First-principles data

Na2Ti2Sb2O (space group #139); RPBE; P-wave velocity 4.29 km s⁻¹; transverse sound velocity v_t 2.44 km s⁻¹; Debye temperature 285 K [experiment: Debye temperature 209 K (calorimetric, low-temperature heat capacity fit)]
NaBrO3 (space group P213); AM05; P-wave velocity 3.69 km s⁻¹; transverse sound velocity v_t 2.17 km s⁻¹; Debye temperature 286 K [experiment: longitudinal speed of sound 3.945 km/s (cubic, single crystal, 300 K, Hill average of single-crystal constants, adiabatic, ultrasonic pulse), transverse speed of sound 2.236 km/s (cubic, single crystal, 300 K, Hill average of single-crystal constants, adiabatic, ultrasonic pulse), Debye temperature 217 K (from elastic constants, BrO3 counted as one unit)]
Ti2CS MAX phase; BEEF-vdW; P-wave velocity 8.73 km s⁻¹; transverse sound velocity v_t 5.35 km s⁻¹; Debye temperature 755 K [experiment: longitudinal speed of sound 8.2 km/s (hexagonal 211 MAX phase, ceramic, 300 K, ultrasonic echo-pulse), transverse speed of sound 5200 m/s, or 5.2 km/s (polycrystal), Debye temperature 745 K (hexagonal 211 MAX phase, ceramic, 300 K, from elastic constants, ultrasonic time-of-flight)]
spinel CuRh2S4 (space group Fd-3m); PBE+D3; P-wave velocity 5.42 km s⁻¹; transverse sound velocity v_t 2.43 km s⁻¹; Debye temperature 320 K
NaCl-type sodium iodide; OFR2; P-wave velocity 2.86 km s⁻¹; transverse sound velocity v_t 1.62 km s⁻¹; Debye temperature 166 K [experiment: longitudinal speed of sound 2.731 km/s (NaCl structure, polycrystal, derived from elastic constants and density, VRH average), transverse speed of sound 1.518 km/s (NaCl structure, polycrystal, derived from elastic constants and density, VRH average), Debye temperature 167.5 K (NaCl structure, from elastic constants, near 0 K)]
rhombohedral samarium; revPBE; P-wave velocity 2.99 km s⁻¹; transverse sound velocity v_t 1.76 km s⁻¹; Debye temperature 177 K [experiment: longitudinal speed of sound 2.89 km/s, transverse speed of sound 1.64 km/s, Debye temperature 169 K (calorimetric)]
CsOs2O6 (space group Fd-3m); optB86b-vdW; P-wave velocity 5.78 km s⁻¹; transverse sound velocity v_t 3.36 km s⁻¹; Debye temperature 452 K [experiment: Debye temperature 232 K (β-pyrochlore)]
TiRh (space group #123); rVV10; P-wave velocity 5.54 km s⁻¹; transverse sound velocity v_t 2.43 km s⁻¹; Debye temperature 329 K [experiment: TiRh (phase not stated): Debye temperature 383 K (calorimetric)]
lanthanum tritelluride (space group #63); BEEF-vdW; P-wave velocity 2.80 km s⁻¹; transverse sound velocity v_t 1.60 km s⁻¹; Debye temperature 149 K [experiment: Debye temperature 180 K (from the low-temperature heat capacity, on a single crystal)]
CrB-type NbB (space group Cmcm); r2SCAN meta-GGA; P-wave velocity 8.56 km s⁻¹; transverse sound velocity v_t 5.28 km s⁻¹; Debye temperature 769 K [experiment: Debye temperature 566 K (0 K)]
CaMgSi (space group Pnma); r2SCAN meta-GGA; P-wave velocity 7.07 km s⁻¹; transverse sound velocity v_t 4.44 km s⁻¹; Debye temperature 511 K
A15 V3Ir; r2SCAN+rVV10; P-wave velocity 6.45 km s⁻¹; transverse sound velocity v_t 3.58 km s⁻¹; Debye temperature 498 K [experiment: Debye temperature 445 K (A15)]
wurtzite BeO (space group P63mc); PBE+D3; P-wave velocity 11.9 km s⁻¹; transverse sound velocity v_t 7.23 km s⁻¹; Debye temperature 1250 K [experiment: longitudinal speed of sound 11.54 km/s (ceramic, 5.6% voids), transverse speed of sound 7.279 km/s (wurtzite, 298 K, Hill average of single-crystal elastic constants, ultrasonic pulse), Debye temperature 1173 K (approximate)]
Nd3Ni13B2 (space group P6/mmm); BLYP; P-wave velocity 5.00 km s⁻¹; transverse sound velocity v_t 2.60 km s⁻¹; Debye temperature 359 K [experiment: Debye temperature 285.9 K (from data over 0.3-300 K)]
A15 triniobium aluminide; r2SCAN+rVV10; P-wave velocity 5.43 km s⁻¹; transverse sound velocity v_t 2.16 km s⁻¹; Debye temperature 271 K [experiment: longitudinal speed of sound 5.76 km/s (polycrystal, 300 K), Debye temperature 290 K]
Co2SiO4 (space group Pnma); r2SCAN+D4; P-wave velocity 7.02 km s⁻¹; transverse sound velocity v_t 3.59 km s⁻¹; Debye temperature 547 K [experiment: longitudinal speed of sound 7.004 km/s (olivine, single crystal, 298 K, Hill average of single-crystal constants, resonance), transverse speed of sound 3.63 km/s (olivine, 298 K, Hill average from measured single-crystal elastic constants, resonance), Debye temperature 551 K (300 K, from elastic constants, derived from measured elastic moduli at T)]